CaYBiSe<sub>4</sub> (#10) / r2SCAN+rVV10 / elastic constant (C46): 8.4 GPa
LaY<sub>4</sub>Cu<sub>5</sub> (#123) / r2SCAN / unscreened plasma energy of free electrons: 4.82 eV / least unscreened plasma energy over polarisations: 3.92 eV / lowest plasmon: 10.28 eV / plasmonic quality −ε1/ε2 at 633 nm: 0.46 / sunlight absorbed by an opaque piece: 39 % / daylight through a 10 nm film: 46 %
MgFePdPt (#216) / r2SCAN / nearest neighbours (Fe–Pd): 2.68 Å / nearest neighbours (Mg–Pd): 2.68 Å / nearest neighbours (Mg–Pt): 2.68 Å
ZrNi<sub>5</sub>Si<sub>2</sub> (#71) / r2SCAN / plasma frequency: 3.01 eV / rms Fermi velocity: 2.63 ×10⁵ m/s / resistivity times mean free path: 16.6 ×10⁻¹⁶ Ω m² / lowest plasma frequency: 2.52 eV / highest plasma frequency: 3.32 eV / resistivity times mean free path along best axis: 14.0 ×10⁻¹⁶ Ω m²
Zr<sub>6</sub>FeAl<sub>2</sub>H<sub>10</sub> (#190) / r2SCAN / field gradient Vzz (Fe): -1.66 ×10²¹ V/m² / field gradient's asymmetry (Fe): 0.00 / field gradient Vzz (Al): 1.05 ×10²¹ V/m² / field gradient's asymmetry (Al): 0.00 / quadrupole coupling size (Al): 3.73 MHz / highest NQR line (Al): 1.12 MHz
Tm<sub>6</sub>Co<sub>30</sub>P<sub>19</sub> (#174) / r2SCAN / volume: 12 Å³/atom
ordered LiIn<sub>0.5</sub>Ga<sub>0.5</sub>Se<sub>2</sub> (#82) / r2SCAN+rVV10 / energy of formation: -1.0 eV/atom
Sc2CoCuC (P4/mmm) / r2SCAN / mean Bader charge (Sc): 1.62 e / mean Bader charge (Co): -0.27 e / mean Bader charge (Cu): -1.25 e / mean Bader charge (C): -1.72 e
La<sub>2</sub>AgZn<sub>4</sub>Ga<sub>3</sub> (#115) / r2SCAN / plasma frequency: 4.50 eV / rms Fermi velocity: 6.64 ×10⁵ m/s / resistivity times mean free path: 16.8 ×10⁻¹⁶ Ω m² / lowest plasma frequency: 4.15 eV / highest plasma frequency: 4.66 eV / resistivity times mean free path along best axis: 14.9 ×10⁻¹⁶ Ω m²
Sr<sub>6</sub>RhAu (#12) / r2SCAN+rVV10 / elastic constant (C11): 39.0 GPa / elastic constant (C12): 8.3 GPa / elastic constant (C13): 13.7 GPa / elastic constant (C22): 24.7 GPa / elastic constant (C23): 9.4 GPa / elastic constant (C33): 34.2 GPa
Zr<sub>3</sub>RhAu<sub>2</sub>Al<sub>3</sub> (#189) / r2SCAN / electrons per atom (filled shells, Al 3p): 2.5 / band centre from the Fermi level (filled shells, Al 3p): -3.03 eV
Ta<sub>3</sub>Ir<sub>4</sub>Zn (#123) / r2SCAN / mean Bader charge (Ta): 1.40 e / mean Bader charge (Ir): -1.18 e / mean Bader charge (Zn): 0.53 e
SrCo(SO<sub>4</sub>)<sub>2</sub> (#148) / r2SCAN+U / bulk over shear modulus: 1.70 / longitudinal sound speed: 5.50 km/s / transverse sound speed: 3.15 km/s / mean sound speed: 3.50 km/s / Debye temperature: 459 K / minimum lattice thermal conductivity: 1.3 W/(m K)
Ba2TiS4 (P21/m) / r2SCAN+rVV10 / gap slope with pressure: -23.7 meV/GPa / theoretical gap slope with log volume: 0.73 eV / theoretical least direct gap slope with log volume: 0.45 eV / hydrostatic bulk modulus: 30.9 GPa
TlHgNbBr<sub>6</sub> (#163) / r2SCAN+rVV10 / mean Bader charge (Tl): 0.74 e / mean Bader charge (Hg): 0.15 e / mean Bader charge (Nb): 2.10 e / mean Bader charge (Br): -0.50 e
Nb<sub>4</sub>MnRu<sub>5</sub> (#12) / r2SCAN / electrons per atom (filled shells, Nb 4d): 4.1 / band centre from the Fermi level (filled shells, Nb 4d): -3.20 eV / electrons per atom (filled shells, Mn 3d): 5.7 / band centre from the Fermi level (filled shells, Mn 3d): -2.55 eV / electrons per atom (filled shells, Ru 4d): 7.3 / band centre from the Fermi level (filled shells, Ru 4d): -3.05 eV
Au<sub>3</sub>SbS<sub>3</sub> (#14), Mössbauer signal from 121Sb nuclei / r2SCAN+rVV10 / isomer shift against InSb (Sb): -5.50 mm/s / quadrupole coupling (Sb): 7.70 mm/s / field gradient Vzz (Sb): -17.6 ×10²¹ V/m² / field gradient's asymmetry (Sb): 0.09
ScSn3 (Cmcm) / r2SCAN / mean Bader charge (Sc): 1.43 e / mean Bader charge (Sn): -0.48 e
CaZn<sub>8</sub> (#139) / r2SCAN / field gradient Vzz (Ca): -1.11 ×10²¹ V/m² / field gradient's asymmetry (Ca): 0.00 / quadrupole coupling size (Ca): 1.09 MHz / highest NQR line (Ca): 0.234 MHz
RbU(PO<sub>4</sub>)<sub>2</sub> (#164) / HSE06 / sizes of the largest moments within atomic spheres (U): 0.88 μB
K2CeReO6 (P4mm) / r2SCAN+U / volume: 15 Å³/atom
AgZnVO<sub>4</sub> (#82) / HSE06 / theoretical least direct gap: 3.85 eV / theoretical band gap with spin-orbit coupling: 3.70 eV
AgZn<sub>2</sub>AlS<sub>4</sub> (#121) / r2SCAN / field gradient Vzz (Ag): 3.08 ×10²¹ V/m² / field gradient's asymmetry (Ag): 0.00 / field gradient Vzz (Zn): 1.25 ×10²¹ V/m² / field gradient's asymmetry (Zn): 0.00 / quadrupole coupling size (Zn): 3.69 MHz / highest NQR line (Zn): 1.11 MHz
MgBeTe<sub>2</sub> (#31) / r2SCAN+rVV10 / hole mass (along a): 0.24 m_e / hole mass (along c): 1.0 m_e / hole mass (along b): 10 m_e
Ag<sub>2</sub>PO<sub>4</sub> (#70) / r2SCAN / site moments (Ag): 0.25 μB / site moments (O): 0.10 μB
Fe<sub>4</sub>RhPd<sub>5</sub> (#12) / r2SCAN / energy of formation: -0.1 eV/atom
ScIrCuIn (#216) / r2SCAN / plasma frequency: 5.61 eV / rms Fermi velocity: 5.98 ×10⁵ m/s / resistivity times mean free path: 9.74 ×10⁻¹⁶ Ω m²
KZnPuBr<sub>6</sub> (#163) / r2SCAN+U / nearest neighbours (Zn–Br): 2.64 Å / nearest neighbours (Pu–Br): 2.89 Å / nearest neighbours (K–Br): 3.29 Å
α-quartz-type boron orthophosphate / r2SCAN / bulk modulus: 96 GPa; vs lab value: BPO4 (I-4): bulk modulus = 56 GPa (powder, high-pressure X-ray diffraction)
La<sub>2</sub>CoZnSb (#123) / r2SCAN+rVV10 / shear modulus: 35.9 GPa / Young's modulus: 91.8 GPa / Poisson ratio: 0.28 / density: 6.97 g/cm³ / hydrostatic bulk modulus: 67.8 GPa / universal anisotropy index: 0.48
TiPt<sub>5</sub>Al (#123) / r2SCAN / electrons per atom (filled shells, Ti 3d): 2.7 / band centre from the Fermi level (filled shells, Ti 3d): -2.84 eV / electrons per atom (filled shells, Pt 5d): 9.0 / band centre from the Fermi level (filled shells, Pt 5d): -3.44 eV / electrons per atom (filled shells, Al 3p): 2.3 / band centre from the Fermi level (filled shells, Al 3p): -3.87 eV
La<sub>4</sub>GeSb<sub>2</sub>Te (#10) / r2SCAN+rVV10 / field gradient Vzz (Ge): -1.13 ×10²¹ V/m² / field gradient's asymmetry (Ge): 0.02 / quadrupole coupling size (Ge): 5.38 MHz / highest NQR line (Ge): 0.896 MHz / field gradient Vzz (Te): -2.96 ×10²¹ V/m² / field gradient's asymmetry (Te): 0.52